{"compound": "PtS₂Se₂Sn", "space_group": "C2/m, No. 12", "system": "-1.6% uniaxial strain along [001]", "method": "HSE06+D3(BJ)", "calculated bandgap [eV]": 0.98}
{"compound": "NaBeAs", "space_group": "P63/mmc", "method": "HSE", "calculated bandgap [eV]": 1.95}
{"compound": "elemental phosphorus", "space_group": "P3̄m1, No. 164", "method": "rVV10", "calculated bandgap [eV]": 0.00, "measured": "P (black phosphorus (orthorhombic), Cmce): band gap 0.33 eV (4.4 K, scanning tunneling spectroscopy)"}
{"compound": "vanadium(V) fluoride", "space_group": "P4/n, No. 85", "method": "GW (G₀W₀@PBEsol)", "calculated bandgap [eV]": 7.60}
{"compound": "CN₅Ti₅V", "space_group": "P3m1, No. 156", "method": "HSE03", "calculated bandgap [eV]": 0.00}
{"compound": "chalcostibite CuSbS2", "space_group": "Pnma", "system": "-0.8% uniaxial strain along [010]", "method": "HSE", "calculated bandgap [eV]": 1.74, "measured": "unstrained CuSbS2 (Pnma): band gap 1.5 eV (approximate)"}
{"compound": "As₃Ga₄In₃P₄", "space_group": "R3m, No. 160", "method": "GGA-PBEsol", "calculated bandgap [eV]": 0.00}
{"compound": "Ti8Fe2ZnCd", "space_group": "I4/mmm", "system": "+0.75% uniaxial strain along [001]", "method": "optB88-vdW", "calculated bandgap [eV]": 0.00}
{"compound": "aluminum orthovanadate", "space_group": "Cmcm, No. 63", "method": "mBJ", "calculated bandgap [eV]": 3.72}
{"compound": "OSe₂VY", "space_group": "C2/m, No. 12", "system": "at 5 GPa", "method": "PBEsol+SOC", "calculated bandgap [eV]": 0.00}
{"compound": "Al₄CuSi", "space_group": "I4₁/amd, No. 141", "method": "r²SCAN", "calculated bandgap [eV]": 0.00}
{"compound": "Ag₈CoCu", "space_group": "Cmmm, No. 65", "system": "on the lattice of CoCuPt8", "method": "SOGGA", "calculated bandgap [eV]": 0.00}
{"compound": "NbTaW₁₀", "space_group": "P1̄, No. 2", "method": "HISS+SOC", "calculated bandgap [eV]": 0.00}
{"compound": "AgAl₄Co₄Cu", "space_group": "Pm, No. 6", "method": "HISS", "remark": "doubtful: the cell isn't fully relaxed", "calculated bandgap [eV]": 0.00}
{"compound": "Al₂SSe₂", "space_group": "Imm2, No. 44", "method": "DD-RSH-CAM", "calculated bandgap [eV]": 3.79}
{"compound": "Ca2PtSe", "space_group": "P4/mmm", "method": "WC+SOC", "calculated bandgap [eV]": 0.65}
{"compound": "BiSc₃Se₄Te₂", "space_group": "Cm, No. 8", "method": "r²SCAN0", "calculated bandgap [eV]": 2.40}
{"compound": "RaSrBiAsO6", "space_group": "R3", "method": "HSE", "calculated bandgap [eV]": 2.70}
{"compound": "C₃MoSiTa", "space_group": "P3m1, No. 156", "method": "r²SCAN+SOC", "calculated bandgap [eV]": 0.00}
{"compound": "BCNa", "space_group": "P6₃/mmc, No. 194", "system": "+3% biaxial strain in the (0001) plane", "method": "GGA-PBEsol", "calculated bandgap [eV]": 1.23}
{"compound": "tantalum(V) oxide", "space_group": "Pmmn, No. 59", "system": "+4.5% biaxial strain in the (001) plane", "method": "HSE", "calculated bandgap [eV]": 3.47, "measured": "unstrained Ta2O5 (phase not stated): band gap 4.0 eV (approximate)"}
{"compound": "CuGeS₄Y", "space_group": "I4̄, No. 82", "method": "LDA", "calculated bandgap [eV]": 0.76}
{"compound": "InMg₃", "space_group": "P6₃/mmc, No. 194", "method": "r²SCAN", "calculated bandgap [eV]": 0.00, "measured": "InMg3 (AuCu3 type, Pm-3m): band gap 0 eV (a metal, no gap)"}
{"compound": "RhAl2", "space_group": "Cmcm", "method": "HSE", "calculated bandgap [eV]": 0.00}